Formula & Space group & System & Functional & Average volume per atom [Å^3/atom] & expt. \\
\hline
zinc-blende gallium(III) arsenide & F$\bar{4}$3m, No. 216 & at 6 GPa & GFN1-xTB (tight binding) & 22 & GaAs (F-43m) at ambient pressure: volume = 22.59 Å³/atom (diffraction) \\
intermetallic AgCuAl & F$\bar{4}$3m, No. 216 & - & LDA & 16 & - \\
GaAlP2 & P-4m2 & - & PET-OMat-S (machine-learned potential) & 21 & - \\
AlB2-type NbB2 & P6/mmm & - & vdW-DF-C09 & 9 & - \\
rock-salt potassium bromide & - & at 1.5 GPa & PBEsol & 33 & KBr (Fm-3m) at ambient pressure: volume = 35.94 Å³/atom (diffraction) \\
A15 trivanadium silicide & Pm$\bar{3}$n, No. 223 & - & PBEsol & 13 & volume = 13.03 Å³/atom (diffraction) \\
wurtzite aluminum nitride & P6$_3$mc, No. 186 & at 1.5 GPa & PBE & 11 & AlN (P63mc) at ambient pressure: volume = 10.43 Å³/atom (diffraction) \\
rubidium silver bromide (RbAg$_3$Br$_4$) & Pm$\bar{3}$m, No. 221 & - & PBEsol & 27 & - \\
rock-salt LaP & Fm-3m & - & PBEsol & 27 & volume = 27.18 Å³/atom (diffraction) \\
Hf$_2$N$_2$S & P$\bar{3}$m1, No. 164 & at 9 GPa & PBEsol & 13 & - \\
WC-type tantalum mononitride & - & - & r2SCAN & 11 & volume = 10.78 Å³/atom (diffraction) \\
AgZn2 & I4/mcm & - & r2SCAN & 17 & - \\
rutile-type ruthenium(IV) oxide & - & at 1.5 GPa & PET-OMAD-S (machine-learned potential) & 10 & RuO2 (P42/mnm) at ambient pressure: volume = 10.45 Å³/atom (diffraction) \\
B$_2$AsSb & R3m, No. 160 & - & r2SCAN & 16 & - \\
w-boron nitride & - & at 8 GPa & PET-OMAD-S (machine-learned potential) & 6 & BN (F-43m) at ambient pressure: volume = 5.91 Å³/atom (diffraction) \\
dibarium nitride & R$\bar{3}$m, No. 166 & - & r2SCAN & 36 & volume = 35.03 Å³/atom (293 K, diffraction) \\
Al$_3$BN$_2$P$_2$ & P$\bar{4}$m2, No. 115 & +2.4% uniaxial strain along [001] & PBEsol & 13 & - \\
molybdenum monoarsenide & I4$_1$md, No. 109 & - & LDA & 16 & - \\
wurtzite zinc sulphide & P6$_3$mc, No. 186 & - & r2SCAN & 20 & volume = 19.81 Å³/atom (diffraction) \\
intermetallic NiCu$_2$Al & F$\bar{4}$3m, No. 216 & - & MACE-MPA-0 (machine-learned potential) & 12 & - \\
fcc platinum & - & - & GFN1-xTB (tight binding) & 17 & volume = 15.09 Å³/atom (diffraction) \\
zinc-blende ZnSe & F$\bar{4}$3m, No. 216 & +2.25% biaxial strain in the (001) plane & PBE & 24 & unstrained ZnSe (F-43m): volume = 22.55 Å³/atom (diffraction) \\
AlBAs2 & R3m & +1.6% biaxial strain in the (0001) plane & PBEsol & 19 & - \\
intermetallic NbRhCo$_2$ & P4/mmm, No. 123 & - & MACE-MPA-0 (machine-learned potential) & 13 & - \\
yttrium monotelluride & P$\bar{6}$m2, No. 187 & - & PBE & 29 & YTe (Fm-3m): volume = 28.30 Å³/atom (diffraction) \\
Nb$_2$TaCN$_2$ & P$\bar{6}$m2, No. 187 & - & PBE & 11 & - \\
L1₂-ordered AgPt$_3$ & - & - & PBE & 16 & volume = 14.83 Å³/atom (diffraction) \\
intermetallic ScAu$_2$Mg & Fm$\bar{3}$m, No. 225 & - & LDA & 17 & - \\
sodium aluminum silicide (NaAlSi) & P4/nmm, No. 129 & - & PBEsol & 21 & volume = 21.03 Å³/atom (diffraction) \\
MgO & Fm-3m & +0.8% uniaxial strain along [001] & PET-OMAD-S (machine-learned potential) & 9 & unstrained MgO (Fm-3m): volume = 9.44 Å³/atom (diffraction) \\
strontium palladium arsenide (SrPd$_2$As$_2$) & I4/mmm, No. 139 & - & r2SCAN & 20 & - \\
Pd & Fm-3m & - & PBEsol & 15 & volume = 14.71 Å³/atom (diffraction) \\